Calculated properties

hcp cadmium metal, at a pressure of 4 GPa by DFT (PBEsol) → mean atomic volume 19.7 Å³ per atom [experiment: Cd (P63/mmc) at ambient pressure: volume = 21.59 Å³/atom (diffraction)]
Zr₃HfN₄ (P4/mmm) by DFT (PBE) → mean atomic volume 12.0 Å³ per atom
α-ThSi2-type calcium disilicide by MACE-MPA-0 (machine-learned potential) → mean atomic volume 20.3 Å³ per atom [experiment: CaSi2 (P-3m1): volume = 22.25 Å³/atom (diffraction)]
NiCu2Zn (P4/mmm) by DFT (PBEsol) → mean atomic volume 11.4 Å³ per atom [experiment: volume = 12.01 Å³/atom (diffraction)]
gallium(III) arsenide, ε_biax = -4.5% in the (111) plane by r²SCAN+rVV10 → mean atomic volume 21.0 Å³ per atom [experiment: unstrained GaAs (F-43m): volume = 22.59 Å³/atom (diffraction)]
tetragonal rutile stannic oxide, ε_biax = +4.5% in the (001) plane by DFT (PBEsol) → mean atomic volume 13.0 Å³ per atom [experiment: unstrained SnO2 (P42/mnm): volume = 11.91 Å³/atom (diffraction)]
alpha-cesium chloride (Pm-3m) by DFT (PBEsol) → mean atomic volume 33.5 Å³ per atom [experiment: volume = 34.84 Å³/atom (diffraction)]
ZnHg₂Se₃ (P3m1) by Stillinger-Weber (force field) → mean atomic volume 26.2 Å³ per atom